Mo₂SSe₃ (space group P3m1, trigonal) by optB88-vdW => calculated widest gap near the Fermi level 0.764 eV, calculated gap between filled and empty levels 0.764 eV
NaS (space group P31m), neutral H interstitial, 36-atom cell by vdW-DF-cx => calculated widest gap near the Fermi level 0.989 eV, calculated gap between filled and empty levels 0.000 eV
SnSi₄C₅ (space group R3m, rhombohedral) by DFT-PBE => calculated widest gap near the Fermi level 1.071 eV, calculated gap between filled and empty levels 1.071 eV
α-silicon nitride, O atom occupying a N lattice site (site 2 of 4), 1 in 16 by B3LYP (remark: doubtful: the run may have ended in a false, metastable or unconverged electronic or spin state) => calculated widest gap near the Fermi level 5.325 eV, calculated gap between filled and empty levels 0.000 eV, net spin moment of the cell 0.000 μB, largest spin moment on one atom 0.000 μB; vs experimental value: undoped Si3N4 (P31c): optical gap 5.6 eV (powder, diffuse reflectance edge)
FeAl₂F₉ (space group P3̄m1, trigonal) by rev-vdW-DF2+U (remark: doubtful) => calculated widest gap near the Fermi level 3.293 eV
CdTe (space group P3m1), neutral Te vacancy, 36-atom cell by HSE06@PBE => calculated widest gap near the Fermi level 1.700 eV, calculated gap between filled and empty levels 1.700 eV; vs experimental value: undoped CdTe (phase not stated): band gap 1.5 eV (unstressed)
lead aluminate (space group Ama2, orthorhombic) by DFT-PBEsol => calculated widest gap near the Fermi level 3.922 eV, calculated gap between filled and empty levels 3.922 eV
Th₂N₂BrCl (space group P2₁/m, monoclinic), Se atom occupying a Br lattice site, 1 in 4 by HSEsol => calculated widest gap near the Fermi level 2.676 eV, calculated gap between filled and empty levels 0.410 eV, net spin moment of the cell 1 μB, largest spin moment on one atom 0.509 μB
IGZO (space group R3m, rhombohedral), neutral O-site vacancy (next to 1 Ga and 3 In), 28-atom cell by PBE0@PBE => calculated widest gap near the Fermi level 1.809 eV, calculated gap between filled and empty levels 1.809 eV; vs experimental value: undoped InGaZnO4 (R-3m): band gap 3.5 eV (single crystal)
rutile-type silica by BLYP => calculated widest gap near the Fermi level 5.498 eV, calculated gap between filled and empty levels 5.498 eV; vs experimental value: optical gap 8.75 eV (single crystal, 290 K, optical absorption threshold)
aluminum arsenide by WC => calculated widest gap near the Fermi level 1.331 eV, calculated gap between filled and empty levels 1.331 eV; vs experimental value: band gap 2.2 eV (298 K)
PbSnO₂ (space group Pmm2, orthorhombic), neutral Pb-site vacancy (site 1 of 2), 24-atom cell by DFT (LDA) => calculated widest gap near the Fermi level 0.606 eV, calculated gap between filled and empty levels 0.000 eV
defect chalcopyrite CdAl₂Te₄ (space group I4̄, tetragonal), Au atom occupying a Cd lattice site, 1 in 5 by hybrid DFT (HSE06) => calculated widest gap near the Fermi level 1.603 eV, calculated gap between filled and empty levels 0.255 eV, net spin moment of the cell 1 μB, largest spin moment on one atom 0.145 μB
calcite-type chromium borate by hybrid DFT (HSE06) => calculated widest gap near the Fermi level 4.105 eV, calculated gap between filled and empty levels 4.105 eV, largest spin moment on one atom 2.933 μB
Mo₂SeTe₃ (space group P3̄m1, trigonal), neutral Te-site vacancy (site 2 of 3), 36-atom cell by hybrid DFT (HSE06) => calculated widest gap near the Fermi level 0.357 eV, calculated gap between filled and empty levels 0.357 eV
tetragonal germanium dioxide, neutral H interstitial, 24-atom cell by MS2 => calculated widest gap near the Fermi level 2.017 eV, calculated gap between filled and empty levels 0.000 eV; vs experimental value: undoped GeO2 (rutile, P42/mnm): band gap 4.68 eV (10 K, optical absorption)
W₃MoS₈ (space group P6̄m2, hexagonal) by hybrid DFT (HSE06) => calculated widest gap near the Fermi level 1.344 eV, calculated gap between filled and empty levels 1.344 eV; vs experimental value: Mo0.25W0.75S2 (alloy, P63/mmc): optical gap 1.9 eV (1 layer, reflectance contrast at room temperature)
Zn₃CdSn₂O₈ (space group Pm, monoclinic) by HSE06@PBE => calculated widest gap near the Fermi level 2.292 eV, calculated gap between filled and empty levels 2.292 eV
Mg₆SbAs₃ (space group Cm, monoclinic) by hybrid DFT (HSE06) => calculated widest gap near the Fermi level 1.352 eV, calculated gap between filled and empty levels 1.352 eV
MgCd₂SeTe₂ (space group P3m1, trigonal) by hybrid DFT (HSE06) => calculated widest gap near the Fermi level 1.659 eV, calculated gap between filled and empty levels 1.659 eV
In₂GaAlO₆ (space group P6̄m2, hexagonal), neutral O-site vacancy (next to 1 Al), 30-atom cell by HSE06@PBE => calculated widest gap near the Fermi level 1.704 eV, calculated gap between filled and empty levels 0.971 eV
scandium aluminate (space group R3c, rhombohedral), Ga atom occupying an Al lattice site, 1 in 8 by DFT-PBEsol => calculated widest gap near the Fermi level 4.723 eV, calculated gap between filled and empty levels 4.723 eV
CsY₂CAs (space group P4mm, tetragonal), N atom occupying a C lattice site, 1 in 6 by DFT-PBEsol => calculated widest gap near the Fermi level 0.330 eV, calculated gap between filled and empty levels 0.000 eV
Cd2SSe (space group R3m) by optB88-vdW => calculated widest gap near the Fermi level 0.536 eV, calculated gap between filled and empty levels 0.536 eV